DFT results

When tetragonal CoTi4Ge3 (101) [I4/mcm, tetragonal] (film thickness 11.0 Å) is calculated with DFT-HSE06, the theoretical VBM–CBM gap is 0.00 eV.
We ran DFT-r2SCAN on MnFeGa [I4mm] (remark: doubtful: it relaxed to a cell whose proportions differ from the given one's by over 8%) and found that its longitudinal sound velocity v_l (polycrystalline) is 5.278 km s⁻¹, its polycrystalline transverse sound velocity is 2.941 km s⁻¹ and its Debye temperature from elastic constants is 407.2 K.
We ran DFT-PBEsol on Hf substituting for Nb in NbRh4Al5 [P4/mmm] (1 in 4) and found that its density of states N(E) averaged over approximately E_F ± 0.4 eV is 0.340 states/eV per atom.
We ran BEEF-vdW on the (100) surface of WPt4Cu3 [I4/mmm] (5.8 Å film) and found that its density of states N(E) averaged over approximately E_F ± 0.2 eV is 0.785 states/eV per atom.
We ran DFT-PBEsol on a (11-20)-cut slab of V2AlC (vanadium aluminum carbide) (≈7-Å-thick layer with the outermost Al substituted by Si, indices in the ordered crystal's lattice basis) and found that its density of states N(E) averaged over approximately E_F ± 0.2 eV is 0.659 states/eV per atom.
When Ta6CoC3S6 [C2/m] is calculated with HSE12, the largest atomic spin magnetic moment is 1.910 μ_B.
We ran DFT-PBEsol on tetragonal ZnW4Ta5 (101) [P4/mmm, tetragonal] (film thickness 6.3 Å) and found that its density of states N(E) averaged over approximately E_F ± 0.2 eV is 1.063 states/eV per atom.
When tetragonal AgZrHf [P4/nmm, tetragonal] is calculated with DFT-PBEsol (remark: without LO-TO splitting), the top zone-centre optical mode is 178 cm^-1.
We ran HSEsol on a neutral In vacancy (V_In) (9-fold site) in trigonal InSr2 [P31m, trigonal] (27 atoms/cell) and found that its density of states N(E) averaged over approximately E_F ± 0.4 eV is 0.543 states/eV per atom.
We ran PET-MAD-S 1.6 (machine-learned potential) on monoclinic PbMgKCs [P21/m, monoclinic] and found that its arithmetic mean of the Voigt and Reuss shear moduli is 5.33 GPa, its Hill Young's modulus E_H is 13.69 GPa and its Hill-averaged Poisson ratio is 0.283.
We ran HSE12 on monoclinic TiLiSi2O6 (001) [C2/c, monoclinic] (film thickness 7.4 Å) and found that its net magnetization is 0.10 μB per atom.
When NdH2O2Cl (P21/m) is measured, a = 6.213, b = 3.876, c = 6.821 Å (neutron and X-ray diffraction, on the paper's own axes). When monoclinic NdH2O2Cl [P21/m, monoclinic] is calculated with DFT-PBEsol, the length of lattice vector a is 6.107 Å, the lattice constant b is 3.825 Å and the unit-cell parameter c is 6.698 Å.